Computed values

compound, space group, system, expt., functional, remark, volume [Å³ per atom]
C3Ge3Sn2, No. 156, -, -, PET-OMat-S (machine-learned potential), -, 16.7
WMo3S8, Pmm2, -, -, PET-MAD-S 1.6+D3(BJ) (machine-learned potential), -, 17.9
Ca2O6SnZr, No. 38, -, -, BLYP, -, 15.9
Re2Zn, No. 139, -, -, PET-OMAD-S (machine-learned potential), -, 14.1
calcium fluoride, No. 136, -, CaF2 (Fm-3m): volume = 13.59 Å³/atom (diffraction), PET-MAD-S 1.6+D3(BJ) (machine-learned potential), -, 15.8
CsRb3Se6, Cm, -, -, DFT (PBEsol), -, 33.1
hexagonal cadmium selenide, -, -, volume = 28.05 Å³/atom (diffraction), PBE+D3(BJ), -, 28.9
tetragonal chromium monoboride, No. 141, -1.5% uniaxial deformation along [100], unstrained CrB (Cmcm): volume = 8.50 Å³/atom (diffraction), DFT (PBEsol), -, 8.1
GeHf3O8, No. 65, pressurized to 6 GPa, -, PET-OMat-S (machine-learned potential), -, 10.3
AgCu2Sn, No. 216, pressurized to 16 GPa, -, PW91, -, 14.6
Hf2N5Nb2W, No. 71, -, -, SevenNet-0 (machine-learned potential), -, 11.2
Ga4S2SeTe, No. 156, -, -, PET-OMAD-S+D3(BJ) (machine-learned potential), -, 22.7
InGaS3, C2/m, -, -, r2SCAN meta-GGA, -, 21.8
Ge5Si4Sn, No. 119, -1% uniaxial deformation along [001], -, PET-OMAD-S (machine-learned potential), -, 22.4
wurtzite GeSi, No. 186, -, -, GFN1-xTB (tight binding), -, 23.2
lonsdaleite silicon, -, -, "Si (Fd-3m): volume = 20.02 Å³/atom (298 K, diffraction)", spline MEAM (force field), -, 20.1
O2PdZn, No. 53, -, -, DFT (PBE), -, 12.6
Ge3O8Si, No. 12, -, -, CHGNet 0.3.0 (machine-learned potential), -, 9.3
AsLaTe3, No. 11, +3% uniaxial deformation along [100], -, MACE-MPA-0 (machine-learned potential), doubtful: it relaxed to a cell whose proportions differ from the given one's by over 8%, 31.3
AuIn2, No. 164, -, AuIn2 (Fm-3m): volume = 22.91 Å³/atom (diffraction), r2SCAN meta-GGA, -, 23.5
GaIr4Sr2Zr2, No. 12, -, -, PET-MAD-S 1.6 (machine-learned potential), doubtful: it relaxed to a cell whose proportions differ from the given one's by over 8%, 20.6
BCoFe, No. 38, -3% uniaxial deformation along [100], -, PET-OMat-S (machine-learned potential), -, 8.8
Fe4O7Rb2Zn2, No. 136, -, -, PBE+U, -, 14.5
SiSn, No. 156, -, -, SevenNet-l3i5 (machine-learned potential), -, 27.6
LiS2Sb, No. 15, -, -, MACE-MPA-0 (machine-learned potential), -, 21.5
AlRh2, I4/mmm, -, -, DFT (PBE), -, 13.9
Ge7Si3, No. 160, -, -, rSCAN, -, 22.0
La2MnSi3, No. 191, -, -, DFT (PBE), -, 21.8
Ba2O6PbSn, No. 225, -, -, DFT (PBE), -, 15.6
HgS2Zn, No. 156, pressurized to 1 GPa, -, DFT (PBEsol), -, 21.8
AgAlCu2, No. 156, -, -, SevenNet-l3i5 (machine-learned potential), -, 14.1
Al2AsSb, No. 115, -, -, revPBE, -, 27.3